crystal  space group  case  method  remark  result  expt.
AlFe₈Nb₃  P3m1  -  Meep, on r²SCAN  -  wire-grid extinction ratio at 365 nm 36.3 dB; wire-grid transmittance at 365 nm 66 %  -
In₇Ni₂La₃  Cmmm  -  DFT (r2SCAN)  -  formation energy -0.54 eV per atom  -
Au₅Sc₄Ca  P4/mmm  -  DFT (r2SCAN)  -  net magnetic moment 0.00 μB per atom  -
ordered ZnSnAs₀.₅P₁.₅  C2  -  hybrid DFT (HSE06)  -  volume 23.4 Å³ per atom  -
calcium zirconium borate (CaZr(BO₃)₂)  R-3  -  hybrid DFT (HSE06)  -  calculated least direct gap 6.34 eV; calculated band gap with spin-orbit coupling 6.34 eV; density 3.63 g/cm³; energy above competing phases 8 meV/atom  -
TiCa₆O₈  Fm-3m  -  DD-r²SCANH  -  calculated band gap 6.55 eV  -
LaGeBi  Cmcm  -  DFT (LDA)  -  formation energy -0.76 eV per atom  -
ordered ZrGe₁.₅Si₀.₅  Pmma  -  DFT (r2SCAN)  -  phonon-limited resistivity at 300 K along the best direction 15.88 μΩ cm  -
BiLaO₂I₂  Pmma  -  DFT (r2SCAN)  -  electronic permittivity by r2SCAN 5.32  -
Au₂SrO₄  I4₁/a  -  DFT (r2SCAN)  -  lattice thermal conductivity along a at 300 K by the Boltzmann equation in r2SCAN 13.64 W/(m K); lattice thermal conductivity along b at 300 K by the Boltzmann equation in r2SCAN 13.64 W/(m K); lattice thermal conductivity along c at 300 K by the Boltzmann equation in r2SCAN 16.78 W/(m K); free path beyond which half of the heat is carried at 300 K by the Boltzmann equation in r2SCAN 82.1 nm; mean lattice thermal conductivity with one isotope of each element at 300 K by the Boltzmann equation in r2SCAN 14.71 W/(m K); share of the heat-carrying phonons' scattering that is by four-phonon collisions at 300 K by the Boltzmann equation in r2SCAN 4.9 %  -
Hf₃Ba₄O₁₀  I4/mmm  -  an optimally tuned hybrid (PBE-based)  -  tuned share of exact exchange at short range 25.2 %; spread of the Wannier function that it's tuned on 1.55 Å²  -
Gd6IrO12  R-3  -  DFT (r2SCAN)  -  density 8.25 g/cm³; energy above competing phases -28 meV/atom; cohesive energy 6.59 eV/atom  -
Sn₂InFe₃  P6/mmm  -  DFT (r2SCAN)  -  bulk modulus 98 GPa  -
Cu₂AgPS₄  Pmn2₁  -  DFT (r2SCAN)  -  density 4.45 g/cm³; energy above competing phases -2 meV/atom; cohesive energy 3.56 eV/atom  -
HfSBr  R3m  -  r²SCAN+rVV10  -  density 6.93 g/cm³; energy above competing phases 156 meV/atom; cohesive energy 5.28 eV/atom; states at Fermi level 0.48 per eV per atom  -
Cu2MgSiTe4  I-42m  -  r²SCAN+rVV10  -  calculated Kane energy of the transition across the least direct gap 5.41 eV  -
CdCu₂GeTe₃S  Cm  -  Boltzmann equation in r²SCAN+rVV10  -  share of the lattice thermal conductivity that is tunnelling between modes at 300 K by the Boltzmann equation in r2SCAN 1.74 %; ratio of the lattice thermal conductivity in r2SCAN with dispersion forces at 300 K in the best direction to that in the worst 1.27; lattice thermal conductivity in r2SCAN with dispersion forces at 300 K in the worst direction 3.40 W/(m K); mean width of the phonons, as a share of their frequency, in r2SCAN with dispersion forces at 300 K 2.0 %; mean lattice thermal conductivity at 300 K by the Boltzmann equation in r2SCAN 3.90 W/(m K)  -
YAl  Pm-3m  (211) surface  DFT (r2SCAN)  -  work function 3.12 eV  -
InMg₂CuS₄  I-42m  -  HSEsol  -  calculated band gap 2.45 eV  -
Ga₄HgSb₄Te(0001) surface  R3m  -  r²SCAN+rVV10  may be polar  surface energy 0.50 J/m²  -
Zr3In  P63/mmc  -  DFT (r2SCAN)  -  net magnetic moment 0.00 μB per atom  -
Ti₂Sc₂O₇  Fd-3m  -  G0W0@r²SCAN  -  electrons' onset of fast impact ionisation by G0W0 7.13 eV; calculated band gap by G0W0, as the ionisation rates use it 4.15 eV; holes' onset of fast impact ionisation by G0W0 17.0 eV; lifetime of electrons 15 eV above the conduction bottom by G0W0 0.52 fs  -
Pd₃Ta₂Se₈(100) surface  Pbam  -  DFT (r2SCAN)  -  surface energy 0.18 J/m²  -
Mo₂VO₆  P4₂/mnm  -  r²SCAN+U  -  formation energy -2.18 eV per atom  -
PbSc₃B  Pm-3m  -  DFT (r2SCAN)  -  volume 20.4 Å³ per atom  volume 19.75 Å³/atom (diffraction)
Sc₃Se₄  Cmmm  -  DFT (r2SCAN)  -  product of λ and the phonons' mean square energy in r2SCAN, with any correction for spin-orbit coupling 116 meV²; logarithmic mean energy of the phonons that couple 20.5 meV  -
double perovskite strontium aluminum tantalate  -  -  r²SCAN0  -  calculated band gap 6.42 eV  -
hafnium(IV) fluoride (HfF₄)  P4₂/m  -  r²SCAN0  -  static dielectric constant 8.5  -
Ba₃Si₂As₄  C2/c  -  DFT (r2SCAN)  -  lattice thermal conductivity in its best direction at 300 K by the Boltzmann equation in r2SCAN 1.41 W/(m K); rise in the lattice thermal conductivity in r2SCAN at 300 K with one isotope of each element 0.7 %  -
chalcopyrite magnesium silicon arsenide  I-42d  -  DFT (r2SCAN)  -  lattice thermal conductivity along a at 300 K by the Boltzmann equation in r2SCAN 20.92 W/(m K); lattice thermal conductivity along b at 300 K by the Boltzmann equation in r2SCAN 20.92 W/(m K); lattice thermal conductivity along c at 300 K by the Boltzmann equation in r2SCAN 21.35 W/(m K); free path beyond which half of the heat is carried at 300 K by the Boltzmann equation in r2SCAN 232.0 nm; mean lattice thermal conductivity with one isotope of each element at 300 K by the Boltzmann equation in r2SCAN 21.30 W/(m K); share of the heat-carrying phonons' scattering that is by four-phonon collisions in r2SCAN at 300 K 10.8 %  -
MoTa₅(110) surface  P4/mmm  -  DFT (r2SCAN)  -  surface energy 2.63 J/m²  -
copper(I) azide (CuN₃)  I4₁/amd  -  HSE06+D3  -  volume 13.2 Å³ per atom  -